When the (100) surface of Np2Ni2In [P4/mbm] (7.0 Å film) is calculated with HSEsol (remark: not the ground state), the net magnetization is 1.64 μ_B/atom.

We ran SevenNet-0 (machine-learned potential) on CuBaSbTe₃ [P2₁/m] and found that its heat of formation is -0.69 eV atom⁻¹.

We ran WC on Fe3Pt4PdNi4 [Pm] and found that its electronic density of states near the Fermi level (within about 0.4 eV) is 0.919 states/eV per atom, its spin polarization around the Fermi energy is -53.29 % and its maximum local spin moment is 3.166 μ_B.

When the (001) surface plane of beta-SrHN (11.1 Å film) is calculated with DFT-r2SCAN, the surface formation energy is 0.44 J/m^2.

We ran rVV10 on Sn₂CdI₆ [C2/m] and found that its minimum optical phonon frequency ω_min at the Γ point (imaginary modes negative) is 18.82 cm^-1.

When the (110) surface plane of CuPt₃Co₂ [P4/mmm] (7.6 Å film) is calculated with DFT-PBEsol, the net magnetization is 0.83 μ_B/atom.

When a Zn_Si center (9-fold site) in Ta₅Si₃ [Fmmm] (1 in 12) is calculated with DFT-r2SCAN (remark: doubtful), the substitution energy is 1.11 eV.

We ran HSE12s on the (112̄0) surface plane of BiKSSe [R3m] (8.3 Å film) and found that its calculated min. direct gap is 2.579 eV.

We ran TPSS on YScTa2Ir4Sb3P [Pm] (remark: doubtful: it includes the strain energy of another functional's geometry) and found that its energy of mixing ΔE_mix (reference states: YScTa₂Ir₄Sb₄ and YScTa₂Ir₄P₄, both in space group Pm) is 27.40 meV/atom.

When N substituting for C in Ti4NbC4 [I4/m] (1 in 16) is calculated with r²SCAN+D3(BJ) (remark: doubtful: it includes the strain energy of another functional's geometry), the substitution energy is -2.10 eV.

When an Inᵢ⁰ center in Sn₄InPd₃La₂ [P4̄m2] (30-atom cell) is calculated with DFT-HSE06, the electronic density of states near the Fermi level (within about 0.4 eV) is 0.335 states/eV per atom.

We ran DFT-PBEsol on a Sn_Al center in AlNiTa₄ [P4/mcc] (1 in 4) and found that its electronic density of states near the Fermi level (within about 0.4 eV) is 0.734 states/eV per atom.

We ran DFT-r2SCAN on As substituting for P in W3P [C2] (1 in 8) and found that its electronic density of states near the Fermi level (within about 0.4 eV) is 0.578 states/eV per atom.

When undoped H4MnAs3NS6 (R3) is measured, the band gap is 2.08 eV (optical absorption edge). When O substituting for N in H4MnAs3NS6 [R3] (1 in 4) is calculated with PBE0 (remark: doubtful: the k-mesh, or the interpolation on it, may be too coarse), the calculated largest gap near EF is 2.383 eV.

When a Se_S center (site 2 of 6) in Cd₅Pb₃S₆Te₂ [Cm] (1 in 12) is calculated with AM05 (remark: doubtful: it includes the strain energy of another functional's geometry), the substitution energy is 0.03 eV.

We ran PET-MAD-S 1.6 (machine-learned potential) on a Ga_Sb center (site 3 of 3) in AgIr₃La₂Sb₄ [C222] (1 in 12) and found that its substitution energy is 0.01 eV.